- V6AlSn in Pm-3: HISS computed VBM–CBM gap 0.00 eV
- Ag2CuInS4(100) surface in I-4, 11.2 Å film: HSEsol computed VBM–CBM gap 0.00 eV
- ordered SnSe1.5Te0.5 in Pmn21, two-dimensional crystal, 1 layer: rVV10 computed VBM–CBM gap 0.00 eV
- Li2NiO3 in C2/m: PBEsol+U computed VBM–CBM gap 1.39 eV
- ordered HgS0.5Se0.5(110) surface in I-42d, 10.6 Å film: HISS computed VBM–CBM gap 1.42 eV
- MnAgAl2(110) surface in P4/mmm, 9.8 Å film: HSE06 computed VBM–CBM gap 0.00 eV
- InAl8(001) surface in I4/mmm, 4.0 Å film: HSE06 computed VBM–CBM gap 0.00 eV
- ordered In0.8Ga0.2As(100) surface in I-4, 19.0 Å film: r2SCAN computed VBM–CBM gap 0.96 eV [experimental value: In0.8Ga0.2As (alloy, zinc blende, F-43m): band gap = 0.56 eV (film, 77 K, photoluminescence)]
- Ta3Mo2(110) surface in I4/mmm, 4.5 Å film: r2SCAN computed VBM–CBM gap 0.00 eV
- ordered Sn0.5Ge0.5Se0.5Te0.5(010) surface in R3m, 10.4 Å film: r2SCAN-L computed VBM–CBM gap 0.47 eV
- ZrRuIn, (010) surface slab, about 12 Å thick ({001} on the underlying tetragonal axes), with Ga for the outermost In: HSE06 computed VBM–CBM gap 0.00 eV
- BaTeSeS in Pmm2: r2SCAN computed VBM–CBM gap 0.00 eV
- SrAg2Zn2 in P4/nmm: HSE06 computed VBM–CBM gap 0.00 eV
- BaAgO2 in Cmmm: HSE06 computed VBM–CBM gap 0.00 eV
- La2CuSi(11-20) surface in R3m, 4.2 Å film: HISS computed VBM–CBM gap 0.00 eV
- LaAg3Al(100) surface in I4mm, 4.3 Å film: r2SCAN computed VBM–CBM gap 0.00 eV
- ordered MoTe1.5Se0.5, two-dimensional crystal: sX-LDA computed VBM–CBM gap 1.39 eV
- Na2LiBa3SbBi2 in Amm2: DD-RSH-CAM computed VBM–CBM gap 1.11 eV
- PdCu in R-3m: PBEsol computed VBM–CBM gap 0.00 eV [experimental value: PdCu (Pm-3m): band gap = 0 eV (metallic, no gap)]
- Ni4ZnAl3(110) surface in P4/mmm, 4.0 Å film: HSE06 computed VBM–CBM gap 0.00 eV
- CdHg2Te3 in Cmc21: mBJ computed VBM–CBM gap 0.56 eV
- ordered In0.2Ga0.8P(11-20) surface in R3m, 5.9 Å film: HISS computed VBM–CBM gap 1.37 eV
- K2TlCl3 in Immm: HSE06 computed VBM–CBM gap 4.91 eV
- Cu3Si (tricopper silicide), (0001) surface slab, about 8 Å thick: rVV10 computed VBM–CBM gap 0.00 eV
- Pb2BaBN3 in P4/mmm: PBEsol computed VBM–CBM gap 0.00 eV
- CuNb2Se6 in C2/m: optB88-vdW computed VBM–CBM gap 0.00 eV
- InAlTe3 in Cc, (010) surface, 12.9 Å film: N12-SX computed VBM–CBM gap 1.42 eV
- Hf3Pd2NiGaAl2, (010) surface slab, about 12 Å thick ({10-10} on the underlying hexagonal axes), with Cu for the outermost Pd: HSE06 computed VBM–CBM gap 0.00 eV
- ordered Cd0.8Zn0.2S0.6Se0.4 in Cm: r2SCAN+SOC computed VBM–CBM gap 1.27 eV
- KICl2 (potassium dichloroiodate) in P63/mmc, (11-20) facet, 12.5 Å film: HSE06 computed VBM–CBM gap 3.25 eV
- spinel silicon nitride: HSE06 computed VBM–CBM gap 4.79 eV [experimental value: band gap = 5.05 eV (γ, spinel, direct)]
- ordered Hf0.75Ti0.25P in P3m1: HSE06 computed VBM–CBM gap 0.00 eV